First-principles data

AM05 gives tetragonal AuPd<sub>2</sub> (space group No. 139) a cell volume per atom of 15.3 Å3/atom.

SevenNet-0 (machine-learned potential) predicts that hexagonal InNi<sub>2</sub>Mg (space group No. 194) has a B<sub>0</sub> of 102 GPa.

r²SCAN gives Cs2PbF6 (space group P-3m1) a cell volume per atom of 19.9 Å3/atom.

r²SCAN gives Cs2ZnF4 (space group I4/mmm) (remark: doubtful: two programs disagree under PBEsol) a hole effective mass (harmonic mean over directions) of 4.983 m_e.

r²SCAN+SOC predicts that orthorhombic AuSrSb (space group No. 38) has a cell volume per atom of 28.5 Å3/atom. As measured, AuSrSb (P63/mmc) has a volume of 27.40 Å³/atom (diffraction).

PET-OMAD-S (machine-learned potential) predicts that tetragonal AuAg<sub>3</sub>Ta<sub>4</sub>Zr<sub>4</sub> (space group No. 107) has an E<sub>f</sub> of -0.15 eV per atom.

r²SCAN gives Cu2HgSiSe4 (space group I-42m) an E<sub>f</sub> of -0.36 eV per atom.

GGA-PBEsol predicts that rhombohedral ordered Ga<sub>0.4</sub>Al<sub>0.6</sub>P (space group No. 160) (at p = 2 GPa) has a cell volume per atom of 19.9 Å3/atom.

HISS gives orthorhombic ScBa<sub>2</sub>O<sub>3</sub> (space group No. 71) (+1.5% uniaxial deformation along [001]) a N(E) within ~0.2 eV of E<sub>F</sub> of 0.104 states/eV per atom, an energy difference ΔE with respect to the unstrained lattice of 1.662 meV per atom and a stress along the uniaxial loading direction (positive for tension) of 1.906 GPa.

HISS gives 4H hexagonal Ag (-2.4% uniaxial deformation along [11-20]) (remark: without LO-TO splitting) a top zone-centre optical mode of 152 cm-1.

GGA-PBEsol predicts that hexagonal Sn<sub>2</sub>Rh<sub>3</sub>Sr (space group No. 183) (cell parameters taken from CaRh<sub>3</sub>Sn<sub>2</sub>) has a ρ<sub>0λ</sub> along c of 6.896 10⁻¹⁶ Ω m².

GGA-PBEsol gives orthorhombic Ir<sub>3</sub>AlTa (space group No. 63) a lowest zone-center optical phonon frequency (negative if imaginary) of 54.79 cm-1.

r²SCAN+rVV10 gives tetragonal Al<sub>2</sub>BaPo<sub>4</sub> (space group No. 97) a m<sub>e</sub>* of 0.27 m_e.

GGA-PBEsol predicts that Na2Li2SnO4 (space group C2/m) (+3% uniaxial strain along [100]) has an ε<sub>s</sub> of 8.0.

r²SCAN+D3(BJ)-ATM gives NaSc2BiO6 (space group R3) a cell volume per atom of 12.6 Å3/atom.

PET-OMAD-S+D3(BJ) (machine-learned potential) predicts that tetragonal Sc<sub>2</sub>CuAuTe<sub>4</sub> (space group No. 121) has an E<sub>f</sub> of -0.43 eV per atom.